Calculated properties

formula & space group & system & functional & remark & result & experiment \\
\hline
Cs$_2$SiCl$_5$I & I4mm & - & AM05 & - & computed smallest direct gap 2.140 eV & - \\
ordered Mg$_{0.8}$Zn$_{0.2}$O & R-3m & biaxially strained by -0.8% in the (0001) plane & r2SCAN & - & computed smallest direct gap 4.292 eV & - \\
Ga$_5$AlP$_4$As$_2$ & P3m1 & +1% uniaxial strain parallel to [11-20] & HSE06 & - & computed smallest direct gap 1.599 eV; strain energy E$_s$ 0.827 meV/atom; uniaxial normal stress (compression negative) 1.217 GPa & - \\
Hf$_3$Pt$_2$SSe$_9$ & P3m1 & -0.5% uniaxial strain parallel to [1-100] & r2SCAN+rVV10 & - & computed smallest direct gap 1.231 eV & - \\
KCuCl2 & R-3m & +2% biaxial strain in the (0001) plane, other dimensions held & r2SCAN & - & computed smallest direct gap 3.511 eV & - \\
K$_5$AuO$_2$S & P4/mmm & - & HSE06 & - & computed smallest direct gap 2.791 eV & - \\
Rb$_3$GaP$_2$O$_8$ & C2/m & - & r2SCANh & - & computed smallest direct gap 6.236 eV & - \\
K2PbSTe & P21/m & - & AM05 & - & computed smallest direct gap 1.411 eV & - \\
chalcopyrite ZnGeAs$_2$ & I-42d & under biaxial strain of +3.6% in the (001) plane, other dimensions fixed & HSE06 & - & computed smallest direct gap 0.433 eV; strain energy E$_s$ 26.36 meV/atom; average of the two in-plane principal stresses (tension taken as positive) 4.800 GPa & unstrained ZnGeAs2 (chalcopyrite, I-42d): band gap 1.16 eV \\
Be$_3$Hg$_2$ZnSe$_6$ & P3m1 & at the lattice parameters of Be$_3$Hg$_2$ZnS$_6$ & MS0 & - & computed smallest direct gap 0.332 eV & - \\
GaNbO$_4$ & C2/m & biaxially strained by -1.5% in the (001) plane & HSE06 & - & computed smallest direct gap 5.507 eV & - \\
B1 NaCl & - & biaxially strained by +2.4% in the (110) plane & QSGW & - & computed smallest direct gap 9.193 eV & unstrained NaCl (Fm-3m): band gap 8.6 eV (298 K) \\
1T-HfSe$_2$ & P-3m1 & - & HLE17 & - & computed smallest direct gap 1.599 eV & smallest direct gap 2.02 eV (1T, reflectivity) \\
InSe & R-3m & - & HSE06+D3 & - & computed smallest direct gap 1.157 eV & InSe (hexagonal layered): smallest direct gap 1.4 eV \\
CsNaS & P4/nmm & - & HSE06 & - & computed smallest direct gap 3.591 eV & - \\
Cd$_2$MgSe$_2$Te & P3m1 & - & r2SCAN & - & computed smallest direct gap 1.216 eV & - \\
CdInAlSe$_3$Te & P1 & - & vdW-DF3-opt2 & - & computed smallest direct gap 1.042 eV & - \\
Pb3Sn2S3Se2 & R3m & at 2 GPa & optB88-vdW & - & computed smallest direct gap 0.167 eV & - \\
ZnGeTeO$_6$ & P312 & - & DD-RSH-CAM & - & computed smallest direct gap 5.770 eV & - \\
Sc$_2$YAlN$_4$ & P3m1 & - & HSE06 & - & computed smallest direct gap 2.815 eV & - \\
CaBi2O6 & P-31m & +1% biaxial strain in the (0001) plane, other dimensions held & rVV10 & - & computed smallest direct gap 1.398 eV & - \\
LuInS2 & P63/mmc & - & mBJ & - & computed smallest direct gap 2.162 eV & - \\
BeHgZn2S4 & I-42m & - & LDA & - & computed smallest direct gap 1.756 eV & - \\
ScInN2 & R-3m & at 10 GPa & HSE06 & - & computed smallest direct gap 4.082 eV & - \\
CdMg$_3$Se$_2$STe & Cm & - & HSE12 & - & computed smallest direct gap 2.783 eV & - \\
Rb$_4$Li$_2$BiSb & Amm2 & +1.5% uniaxial strain parallel to [001] & GW (G0W0@r2SCAN) & - & computed smallest direct gap 1.542 eV & - \\
K$_3$LuBr$_6$ & C2/m & at the lattice parameters of K$_3$LaBr$_6$ & HSE06 & - & computed smallest direct gap 5.411 eV & - \\
Cd$_2$Sn$_2$As$_2$BiSb & C2 & - & OFR2 & doubtful: the gap is so narrow that the bands may be crossed or inverted & computed smallest direct gap 0.029 eV & - \\
SrCoO6Br & P312 & -0.5% uniaxial strain along [0001] & HSE06 & - & computed smallest direct gap 3.128 eV & - \\
NaIF$_6$ & R-3 & - & HSE06 & doubtful: it relaxed to a cell whose proportions differ from the given one's by over 8% & computed smallest direct gap 5.458 eV & - \\
stibnite Sb2S3 & Pnma & +2% uniaxial strain along [001] & HSE06+D3 & - & computed smallest direct gap 2.022 eV; strain energy E$_s$ 0.932 meV/atom; uniaxial normal stress (compression negative) 0.600 GPa & unstrained Sb2S3 (Pnma): smallest direct gap 1.72 eV (single crystal, optical absorption) \\
GeSi3 & P3m1 & -2.4% biaxial strain in the (0001) plane & HSE06 & - & computed smallest direct gap 1.752 eV & - \\